{"compound": "La3Os", "space_group": "Pnma", "method": "linear response in r²SCAN", "dimensionless e-ph coupling constant": 1.43}
{"compound": "Sc2MgZn3", "space_group": "P4/mmm", "system": "spin-orbit: if heavy", "method": "linear response in r²SCAN", "dimensionless e-ph coupling constant": 0.32}
{"compound": "Ti3NbC4", "space_group": "R-3m", "method": "linear response in r²SCAN", "dimensionless e-ph coupling constant": 0.46}
{"compound": "Sr2CaSn2N2", "space_group": "P21/m", "method": "linear response in r²SCAN", "dimensionless e-ph coupling constant": 0.31}
{"compound": "ZnAl", "space_group": "R-3m", "method": "linear response in PBEsol", "dimensionless e-ph coupling constant": 0.45}
{"compound": "In3Se4", "space_group": "R-3m", "method": "linear response in r²SCAN", "dimensionless e-ph coupling constant": 0.72}
{"compound": "Cu2ZrGa", "space_group": "Fm-3m", "system": "spin-orbit: if heavy", "method": "linear response in r²SCAN", "dimensionless e-ph coupling constant": 0.48}
{"compound": "YThAs2", "space_group": "R-3m", "method": "linear response in r²SCAN", "dimensionless e-ph coupling constant": 0.25}
{"compound": "NbNiAs2", "space_group": "Pnma", "method": "linear response in r²SCAN", "dimensionless e-ph coupling constant": 0.30}
{"compound": "Ba2Cd6Ge3", "space_group": "P-62m", "method": "linear response in r²SCAN", "dimensionless e-ph coupling constant": 0.43}
{"compound": "Sc4GaS3", "space_group": "P63/mmc", "system": "spin-orbit: if heavy", "method": "linear response in r²SCAN", "dimensionless e-ph coupling constant": 0.75}
{"compound": "Nb2VC2", "space_group": "R-3m", "method": "linear response in r²SCAN", "dimensionless e-ph coupling constant": 0.39}
{"compound": "Y4CdIn3", "space_group": "P4/mmm", "method": "linear response in r²SCAN", "dimensionless e-ph coupling constant": 0.24}
{"compound": "LiBa4Ag3", "space_group": "Pmm2", "method": "linear response in r²SCAN", "dimensionless e-ph coupling constant": 0.37}
{"compound": "Ti2TcIn", "space_group": "P4/mmm", "method": "linear response in r²SCAN", "dimensionless e-ph coupling constant": 0.19}
{"compound": "Sr2Pd4As3", "space_group": "I-4m2", "method": "linear response in r²SCAN", "dimensionless e-ph coupling constant": 0.41}
{"compound": "LaPdSi2", "space_group": "Cmcm", "method": "linear response in r²SCAN", "dimensionless e-ph coupling constant": 0.434}
{"compound": "tetratin triphosphide", "space_group": "R-3m", "method": "linear response in PBEsol", "dimensionless e-ph coupling constant": 0.40}
{"compound": "BaLa4Ag5", "space_group": "P4/mmm", "method": "linear response in r²SCAN", "dimensionless e-ph coupling constant": 0.65}
{"compound": "Zr2Mo2C3", "space_group": "C2/m", "system": "spin-orbit: if heavy", "method": "linear response in r²SCAN", "dimensionless e-ph coupling constant": 0.50}
{"compound": "Ti6O", "space_group": "P-31c", "method": "linear response in PBEsol", "dimensionless e-ph coupling constant": 0.44}
{"compound": "Sc2In2N", "space_group": "R-3m", "method": "linear response in r²SCAN", "dimensionless e-ph coupling constant": 0.47}
{"compound": "Ti5ON4", "space_group": "I4/m", "system": "spin-orbit: if heavy", "method": "linear response in r²SCAN", "dimensionless e-ph coupling constant": 0.74}
{"compound": "Li10BaMg2", "space_group": "Fmmm", "method": "linear response in r²SCAN", "dimensionless e-ph coupling constant": 0.39}
{"compound": "CaTi2N3", "space_group": "P-3m1", "method": "linear response in r²SCAN", "dimensionless e-ph coupling constant": 0.79}
{"compound": "La2Ni3ZnSi4", "space_group": "P-4m2", "method": "linear response in r²SCAN", "dimensionless e-ph coupling constant": 0.35}
{"compound": "V2RuN", "space_group": "P63/mmc", "method": "linear response in r²SCAN", "dimensionless e-ph coupling constant": 0.50}
{"compound": "rock-salt scandium monosulfide", "measured": "electron–phonon coupling constant 0.61 (rocksalt, ceramic, by McMillan's formula, specific heat with McMillan formula)", "method": "linear response in r²SCAN", "dimensionless e-ph coupling constant": 0.89}
{"compound": "Nb4NiGa", "space_group": "P4/mcc", "method": "linear response in r²SCAN", "dimensionless e-ph coupling constant": 0.64}
{"compound": "Zr4N5", "space_group": "C2/m", "method": "linear response in r²SCAN", "dimensionless e-ph coupling constant": 0.67}
{"compound": "Sm3Rh3Al", "space_group": "Cmcm", "method": "linear response in r²SCAN", "dimensionless e-ph coupling constant": 0.40}
{"compound": "alpha-magnesium", "measured": "electron–phonon coupling constant 0.29 (hcp, tunnelling, proximity tunnel effect)", "method": "linear response in r²SCAN", "dimensionless e-ph coupling constant": 0.23}